Simulation summary

| Crystal | Symmetry | Case | Method | Remark | Result | experiment |
|---|---|---|---|---|---|---|
| SmBi3O6 | P21/c, No. 14 | - | the study of doping limits (r2SCAN, against HSE06's band edges) | - | p-type dopability limit above the valence band edge 1.18 eV; upper limit of the Fermi level under n-type doping, measured down from the CBM 1.18 eV | - |
| ordered GeTe0.5Se0.5 | Pm, No. 6 | Cl(Se) center | a hydrogen-like model (on r2SCAN+rVV10's band mass) | a hydrogen-like estimate | depth of the deepest CTL from the closest band edge (HSE06 hybrid functional) 0.00 eV; ionisation energy of the Cl donor (E_CBM − ED) from HSE06 0.00 eV | - |
| Mn4FeAl5 | P4/mmm, No. 123 | - | r2SCAN meta-GGA | - | enthalpy of formation -0.30 eV atom⁻¹ | - |
| Zr2AuBe2 | P4/mbm, No. 127 | - | r2SCAN meta-GGA | - | ρ 8.43 g/cm^3; formation energy ΔEcp relative to the most competing phases -61 meV/atom; atomisation energy per atom 4.93 eV atom⁻¹; electronic density of states at the Fermi level N(EF) 0.50 per eV per atom | - |
| Sr2Pt3 | R-3m, No. 166 | - | r2SCAN meta-GGA | - | shear modulus G 31 GPa; Young's modulus 83 GPa | - |
| SrNi4Cu8 | I4/mmm, No. 139 | - | r2SCAN meta-GGA | - | average volume per atom 12.9 Å3/atom | - |
| Y(CO3)F | P-62c | - | r2SCAN+U, at the ground state's structure | - | Ce(III) 5d level depth below EC (est.) 0.33 eV | - |
| Ta5Mo4Fe | P4/mmm | (111) surface | r2SCAN meta-GGA | - | work function φ 4.49 eV | - |
| Sc4AsTe3 | Cmmm, No. 65 | - | r2SCAN+rVV10, from the elastic constants | - | polycrystalline longitudinal sound velocity 4.86 km s⁻¹; S-wave velocity VS of the polycrystalline aggregate 2.78 km s⁻¹; ΘD (elastic) 314 K | - |
| (NO2)8Pt(AsF6)7F6 | P-1, No. 2 | - | r2SCAN+rVV10 | - | bulk elastic modulus 21 GPa | - |
| Ni8GaAs2 | Immm, No. 71 | - | DFT (PBEsol) | - | shear modulus G 68 GPa; Young's modulus 182 GPa | - |
| InNbO4 | P2/c | (010) surface | band alignment in G0W0 (on r2SCAN's bands) | - | quasiparticle ionisation energy (IE) from G_0W_0 8.22 eV; depth of the G0W0 conduction band minimum below the vacuum level at the most stable surface 3.13 eV | - |
| CdIBr | R3m, No. 160 | - | HSE06 hybrid DFT | - | theoretical min. direct gap 3.18 eV; theoretical SOC-corrected band gap 2.80 eV | - |
| BaSiP2 | C2/c, No. 15 | gap: HSE06, wavelength: 589, thickness: 500 | r2SCAN meta-GGA | - | theoretical Kane energy EP of the lowest direct interband transition 0.00 eV | - |
| cubic double perovskite Sr2AlSbO6 | - | - | r2SCAN meta-GGA | - | enthalpy of formation -2.79 eV atom⁻¹ | - |
| Cu3Sn | P63/mmc, No. 194 | - | r2SCAN+rVV10 | - | ρ 9.28 g/cm^3; formation energy ΔEcp relative to the most competing phases 13 meV/atom; atomisation energy per atom 3.96 eV atom⁻¹; electronic density of states at the Fermi level N(EF) 0.24 per eV per atom | Cu3Sn (phase not stated): density = 8.9 g/cm³ (298 K) |
| In28Ga3BO48 | P-1 | - | r2SCAN meta-GGA | - | bulk elastic modulus 153 GPa | - |
| CaAgP | P-62m, No. 189 | - | r2SCAN meta-GGA | - | average volume per atom 19.9 Å3/atom | volume = 19.93 Å³/atom (diffraction) |
| (231) FeNi4 surface | I4/m, No. 87 | - | r2SCAN meta-GGA | - | surface energy 2.40 J m-2 | - |
| CeCoGa | C2/m, No. 12 | - | DFT (PBEsol) | - | bulk elastic modulus 98 GPa | - |
| ordered ZnSiSb0.5As1.5 | C2, No. 5 | gap: G0W0, wavelength: 589, thickness: 500 | r2SCAN with spin-orbit coupling, by independent particles and with the shift to G0W0's gap | - | polarization anisotropy of the absorption onset with spin-orbit coupling 0.21 eV; upper limit of solar power conversion efficiency (PCE) for a 500 nm film with SOC included 24.7 %; IPA optical dielectric constant including spin-orbit interaction 10.99 | - |
| (110) AcZn surface | Pm-3m, No. 221 | - | RPBE | on (110), next to Ac and Zn | RPBE activation energy for N2 dissociation from the gas phase 0.82 eV; RPBE dissociative adsorption energy of N2 (adjacent fragments) -1.65 eV | - |
| Ge3VS8F48 | P-1, No. 2 | - | r2SCAN+rVV10 | - | average volume per atom 13.9 Å3/atom | - |
| TiO2-II | - | - | r2SCAN for the defects, against the other code's G0W0 band edges | - | Fermi-level limit for hole doping measured upward from the one-shot GW valence band top 1.63 eV; depth of the n-type pinning level below the G₀W₀ quasiparticle CBM -0.22 eV | - |
| (111) Nb3Ir surface | Pm-3n, No. 223 | - | r2SCAN+rVV10 | - | work function φ 3.91 eV | - |
| NiHf15O32 | P1 | - | r2SCAN meta-GGA | - | enthalpy of formation -3.57 eV atom⁻¹ | - |
| (021) SrBi2 surface | Cmcm, No. 63 | - | r2SCAN+rVV10 | - | work function φ 4.11 eV | - |
| BiCuO2 | P21/m, No. 11 | - | an optimally tuned hybrid (PBE-based, with a spin-orbit correction) | - | offset of the lowest direct gap above the band gap, calculated with the optimally tuned hybrid 0.38 eV | - |
| Gd3InO6 | Ia-3 | - | r2SCAN meta-GGA | - | average volume per atom 15.1 Å3/atom | - |
| SrMn2F6 | P-31m | - | r2SCAN+U | - | bulk elastic modulus 66 GPa | - |
| TlSbTe2 | R-3m, No. 166 | - | HSE06 with spin-orbit coupling | - | bandgap calculated using HSE06 with SOC 0.00 eV; signed inversion gap at the HSE06 level (positive if normal, negative if inverted) 0.00 eV | - |
| CaSc2O4 | Pnma, No. 62 | - | an estimate of Ce³⁺'s light (r2SCAN+U ΔSCF and a learned potential's force constants) | - | estimated Stokes shift of the Ce³⁺ emission 0.41 eV; estimated FWHM of each of the two Ce³⁺ emission bands at 300 K 261 meV | - |